First-principles data

Q: What does PET-MAD-S 1.6 (machine-learned potential) give for ordered Hf0.5Zr0.5N [P4/mmm] ((001) in-plane biaxial strain of -1%)?
A: The mean atomic volume is 11.7 Å^3/atom.

Q: What does SCAN give for VWN2 [P-3m1]?
A: The average DOS within approximately ±0.2 eV of the Fermi level is 0.485 states/eV per atom and the mean Fermi speed is 5.070 10⁵ m/s.

Task: estimate the PBEsol result for ReO3-type O3W.
Answer: mean atomic volume 13.7 Å^3/atom
Experimentally, O3W (P21/c) has a volume of 13.24 Å³/atom (diffraction).

Task: estimate the r2SCAN result for B-O5Ta2 ((001) in-plane biaxial strain of -1.2%).
Answer: strain-induced change in total energy 3.506 meV/atom and mean biaxial stress (tension positive) -3.623 GPa

Task: estimate the PBE result for Ba2PbTiO6 (barium lead titanium oxide) [Fm-3m].
Answer: bulk modulus 131 GPa

Task: estimate the LDA result for CsCl-type AlCo (remark: doubtful).
Answer: mean Fermi speed 3.070 10⁵ m/s

Q: What does optB88-vdW give for CdHgCu2S4 [P3m1]?
A: The mean atomic volume is 21.9 Å^3/atom.

Task: estimate the PBEsol result for YHg intermetallic [Pm-3m].
Answer: average DOS within approximately ±0.2 eV of the Fermi level 1.067 states/eV per atom, mean Fermi speed 3.502 10⁵ m/s, Voigt–Reuss–Hill shear modulus 28.46 GPa, isotropic Young's modulus in the Voigt–Reuss–Hill (VRH) scheme 75.71 GPa, second-order elastic constant C11 97.32 GPa and second-order elastic constant C12 62.71 GPa

Q: What does PBE+D3(BJ) give for CdI2-type HfS2?
A: The mean atomic volume is 21.5 Å^3/atom.

Task: estimate the PBE result for gamma-TiCu [P4/nmm] (at 6 GPa).
Answer: average DOS within approximately ±0.2 eV of the Fermi level 0.573 states/eV per atom and mean Fermi speed 3.915 10⁵ m/s

Q: What does WC give for CrB-type CaSi [Cmcm]?
A: The average DOS within approximately ±0.2 eV of the Fermi level is 0.465 states/eV per atom, the isotropically averaged Drude plasma energy is 3.084 eV and the direction-averaged ρλ is 23.77 10⁻¹⁶ Ω m².

Task: estimate the PBE result for ThCr2Si2-type Co2TlS2 [I4/mmm].
Answer: density 7.048 g/cm³, mean nearest-neighbour distance 2.440 Å, lattice parameter along the a axis 3.729 Å, c-axis lattice parameter 13.09 Å and mean Co-site bond distance (CN = 4) 2.209 Å
In the lab, Co2TlS2 (I4/mmm) shows a = 3.741, c = 12.956 Å.

Task: estimate the PET-OMat-S (machine-learned potential) result for ilmenite-type MgO3Si (ε = +2% along [0001], all other strain components zero) (remark: without LO-TO splitting).
Answer: highest Γ-point phonon frequency 744 cm⁻¹
As measured, unstrained MgO3Si (R-3) has a highest zone-centre phonon of 802 cm⁻¹ (powder, 293 K, Raman spectroscopy).

Q: What does PBE give for ordered Cd0.5Zn0.5Te [R3m] (ε = +2% along [11-20], all other strain components zero)?
A: The mean nearest-neighbour distance is 2.736 Å, the minimum first-shell distance around Te is 2.684 Å and the longest Te bond length in the first coordination shell is 2.867 Å.

Q: What does PBE+D3(BJ) give for InScSe2Te [R3m] (remark: without LO-TO splitting)?
A: The highest Γ-point phonon frequency is 250 cm⁻¹.

Task: estimate the PBEsol result for Ge9Si5 [R3m] ((0001) in-plane biaxial strain of +1.6%).
Answer: mean atomic volume 22.2 Å^3/atom

Task: estimate the PBEsol result for Nb2CrN3 (niobium chromium nitride) [P-6m2] (constrained to the Nb2MoN3 lattice).
Answer: average DOS within approximately ±0.4 eV of the Fermi level 0.528 states/eV per atom, spin polarization near the Fermi level 28.09 % and largest on-site spin moment 1.314 Bohr magnetons

Q: What does PBE give for CrSBr [Pmmn]?
A: The directional harmonic mean hole mass ⟨1/mh*⟩⁻¹ is 0.582 m₀ and the largest on-site spin moment is 3.236 Bohr magnetons.
As measured, it has an ordered moment of 3.09 μB (orthorhombic FeOCl-type, for Cr, 1.8 K, neutron powder diffraction).

Q: What does PBEsol give for TiIr4Al intermetallic [F-43m] (constrained to the TiCo4Al lattice)?
A: The average DOS within approximately ±0.2 eV of the Fermi level is 0.554 states/eV per atom.

Q: What does PBE give for CaBi2SnO6 (calcium bismuth tin oxide) [R-3] ((0001) in-plane biaxial strain of -1.5%)?
A: The mean atomic volume is 15.2 Å^3/atom.

Q: What does PET-OMAD-S (machine-learned potential) give for CdHgZnTe3 (cadmium mercury zinc telluride) [Imm2]?
A: The Voigt–Reuss–Hill shear modulus is 15.56 GPa and the isotropic Young's modulus in the Voigt–Reuss–Hill (VRH) scheme is 41.64 GPa.

Task: estimate the EAM (force field) result for NiAg intermetallic [R-3m].
Answer: Voigt–Reuss–Hill shear modulus 37.02 GPa, isotropic Young's modulus in the Voigt–Reuss–Hill (VRH) scheme 101.2 GPa, second-order elastic constant C11 189.7 GPa, second-order elastic constant C12 100.6 GPa, second-order elastic constant C13 90.73 GPa and second-order elastic constant C33 200.2 GPa

Task: estimate the PBE result for InGa2Al3N6 [Cm] (at 4 GPa).
Answer: conduction-band effective mass 0.22 m₀

Task: estimate the r2SCAN result for Pd7Se2 (palladium selenide) [P21/c] ((010) in-plane biaxial strain of -3.6%).
Answer: average DOS within approximately ±0.4 eV of the Fermi level 0.556 states/eV per atom, strain-induced change in total energy 18.41 meV/atom and mean biaxial stress (tension positive) -5.106 GPa

Q: What does PW91 give for thortveitite-type Mn2O7V2?
A: The largest on-site spin moment is 4.148 Bohr magnetons.
As measured, Mn2O7V2 (alpha, triclinic, P-1) has an ordered moment of 5.19 μB (single crystal, for Mn, 4 K, single-crystal neutron diffraction refinement).

Task: estimate the PBE result for alpha-AlF3 (8 GPa) (remark: doubtful).
Answer: directional harmonic mean hole mass ⟨1/mh*⟩⁻¹ 3.538 m₀

Q: What does GW (G0W0 from PBE) give for ordered In0.5Al0.5N [P3m1]?
A: The calculated minimum vertical band gap is 1.380 eV.
Experimentally, In0.5Al0.5N (alloy, wurtzite, P63mc) has an optical gap of 2.56 eV (film, sputtered on sapphire, degenerate n-type 10^20-10^21 cm-3, Burstein-Moss shifted).

Task: estimate the BLYP result for hcp Sn [P63/mmc] (at 1.5 GPa) (remark: doubtful).
Answer: mean Fermi speed 10.27 10⁵ m/s

Task: estimate the SevenNet-0 (machine-learned potential) result for a 2D form of PtSSe.
Answer: lowest Γ-point phonon frequency excluding acoustic modes (imaginary reported as negative) 117.2 cm⁻¹

Task: estimate the PBEsol result for AlInNSb [Pmm2].
Answer: mean atomic volume 20.7 Å^3/atom

Task: estimate the PBE result for γ-InSe.
Answer: calculated E_gap 0.25 eV
As measured, it has a band gap of 1.29 eV (γ).

Q: What does RPBE give for ZnS2O5 [Pbcn] (remark: doubtful: it includes the strain energy of another functional's geometry)?
A: The E_form is -0.83 eV per atom.